| Formula | Symmetry | System | Theory | Remark | Result | lab value |
|---|---|---|---|---|---|---|
| HZO | Cmmm | (001) biaxial strain, ε = +3% | DFT-PBEsol | - | energy relative to the unstrained structure 23.53 meV per atom; mean in-plane stress σ∥ (positive = tensile) 9.908 GPa | - |
| FeNiTi2O6 | R3 | +1% biaxial strain in the (0001) plane | DFT-PBE | - | cell volume per atom 10.5 Å³/atom | - |
| Li2TaNbO6 | C2 | +2.4% uniaxial strain along [010] | HSE06@PBE | - | theoretical minimum direct band gap 5.834 eV | - |
| lithium fluoride | Fm-3m | ε_[001] = +0.5%, uniaxial | DFT-PBE | without LO-TO splitting | highest optical phonon frequency at Γ 284 1/cm | unstrained LiF (Fm-3m): highest zone-centre phonon 305.2 cm⁻¹ |
| AlGaIn2O6 | R3 | ε_[0001] = +0.75%, uniaxial | MACE-MPA-0 (machine-learned potential) | - | cell volume per atom 11.2 Å³/atom | - |
| Sc2BiTiO6 | R32 | - | DFT-r2SCAN | - | total magnetic moment per atom 0.10 μ_B/atom | - |
| Co2Pd4Si3 | Amm2 | treated as non-magnetic | DFT-PBE | - | cell volume per atom 13.3 Å³/atom | - |
| Ga2Zr3 | P4/mbm | - | PW91 | - | D(E) averaged from about 0.2 eV below to about 0.2 eV above EF 1.049 states/eV per atom | - |
| RuSi2 | Fm-3m | - | DFT-PBE | without LO-TO splitting | highest optical phonon frequency at Γ 250 1/cm | - |
| Cr4OS3I4 | Pmm2 | - | rev-vdW-DF2 | - | formation energy per atom -0.81 eV/atom | - |
| GaAu4La2Sb | R-3m | (10-10) in-plane biaxial strain of +2.4%, no out-of-plane cell relaxation | DFT-PBEsol | - | theoretical E_gap 0.00 eV | - |
| CGe2Si5 | R3m | - | DFT (LDA) | - | cell volume per atom 17.6 Å³/atom | - |
| NbHf2Sr3O9 | P4/mmm | - | DFT-PBEsol | - | cell volume per atom 13.5 Å³/atom | - |
| cubic perovskite lead hafnate | - | - | DFT (LDA) | doubtful | hole effective mass (harmonic mean over directions) 1.666 m0 | - |
| TiAl2SrO6 | R32 | - | DFT-PBEsol | - | formation energy per atom -2.91 eV/atom | - |
| VTiSe2Te2 | - | 2D slab | DFT (LDA) | - | D(E) averaged from about 0.2 eV below to about 0.2 eV above EF 0.693 states/eV per atom; spin polarization near EF 29.56 %; largest on-site spin moment 0.800 Bohr magnetons | - |